{"compound": "BaPSe3", "space_group": "P2_1/c, monoclinic", "system": "uniaxial strain ∥ [001]: +1.6%", "method": "DFT (PBEsol)", "computed electronic band gap [eV]": 2.08}
{"compound": "inverse perovskite Sm3InN", "system": "uniaxial strain ∥ [001]: +0.75%", "method": "DFT (PBE)", "computed electronic band gap [eV]": 0.00}
{"compound": "BeZnSe2", "space_group": "P3m1, trigonal", "method": "DFT (PBE)", "computed electronic band gap [eV]": 2.12}
{"compound": "SnSSe", "space_group": "P2_1/m, monoclinic", "system": "biaxially strained by +0.8% in the (100) plane", "lab value": "SnSSe (alloy, P-3m1): band gap = 1.59 eV (nanostructure, diffuse reflectance)", "method": "DFT-LDA", "computed electronic band gap [eV]": 0.49}
{"compound": "AgAl", "space_group": "R-3m", "method": "SCAN", "computed electronic band gap [eV]": 0.00}
{"compound": "Y2HfTiO7", "space_group": "Cm", "method": "r2SCAN0", "computed electronic band gap [eV]": 5.46}
{"compound": "BaAl2HfO6", "space_group": "R32, rhombohedral", "method": "GLLB-SC", "computed electronic band gap [eV]": 5.76}
{"compound": "chalcopyrite silver aluminum sulfide", "lab value": "band gap = 3.13 eV (chalcopyrite)", "method": "DFT (PBE)", "computed electronic band gap [eV]": 1.88}
{"compound": "CePdGa6", "space_group": "P4/mmm, tetragonal", "system": "biaxially strained by -3% in the (100) plane", "method": "DFT (PBEsol)", "computed electronic band gap [eV]": 0.00}
{"compound": "ScCu2GaO4", "space_group": "P-3m1, trigonal", "system": "biaxially strained by -1.5% in the (0001) plane", "method": "HSE06 hybrid DFT", "computed electronic band gap [eV]": 2.45}
{"compound": "Ca2RuH6", "space_group": "Fm-3m, cubic", "method": "GW (G0W0 from PBE)", "computed electronic band gap [eV]": 3.86}
{"compound": "Pt2Ni6GeSi7", "space_group": "Pm, monoclinic", "method": "DFT (PBEsol)", "computed electronic band gap [eV]": 0.00}
{"compound": "CuS2", "space_group": "Pnnm", "lab value": "CuS2 (pyrite, Pa-3): band gap = 0 eV (a metal, no gap)", "method": "revPBE", "computed electronic band gap [eV]": 0.00}
{"compound": "BaSrHfZrO6", "space_group": "P2/m, monoclinic", "system": "at a pressure of 8 GPa", "method": "r2SCAN meta-GGA", "computed electronic band gap [eV]": 4.00}
{"compound": "ordered Sc0.8In0.2N", "space_group": "Immm, orthorhombic", "method": "HSE03", "computed electronic band gap [eV]": 1.48}
{"compound": "3C-silicon carbide", "system": "(111) biaxial strain, ε_∥ = +2%, ε_⊥ = 0", "lab value": "unstrained SiC (cubic, F-43m): band gap = 2.39 eV (300 K)", "method": "HSE06 hybrid DFT", "computed electronic band gap [eV]": 2.28}
{"compound": "Li4PCl", "space_group": "R-3m, rhombohedral", "system": "biaxially strained by -3% in the (0001) plane", "method": "HSE06@PBE", "computed electronic band gap [eV]": 1.42}
{"compound": "WMoO6", "space_group": "Amm2", "system": "at 6 GPa", "method": "HSE06@PBE", "computed electronic band gap [eV]": 2.88}
{"compound": "Y2Se3 (yttrium(III) selenide)", "system": "2D slab", "method": "MS2", "computed electronic band gap [eV]": 2.40}
{"compound": "Ni4MgGe", "space_group": "P-6m2, hexagonal", "system": "at a pressure of 10 GPa", "method": "revPBE", "computed electronic band gap [eV]": 0.00}
{"compound": "InGaAlSb3", "space_group": "Imm2, orthorhombic", "system": "biaxially strained by -1% in the (100) plane", "method": "B3LYP", "computed electronic band gap [eV]": 1.23}
{"compound": "Mn2PF", "space_group": "R-3m, rhombohedral", "system": "with the lattice vectors of Ni2PF", "method": "DFT (PBEsol)", "computed electronic band gap [eV]": 0.00}
{"compound": "K2RbBiCl6", "space_group": "Fm-3m", "system": "at 4.5 GPa", "method": "HSE06 hybrid DFT", "computed electronic band gap [eV]": 4.44}
{"compound": "Ru2Si", "space_group": "Pnma, orthorhombic", "system": "biaxially strained by -1% in the (100) plane", "method": "r2SCAN meta-GGA", "computed electronic band gap [eV]": 0.00}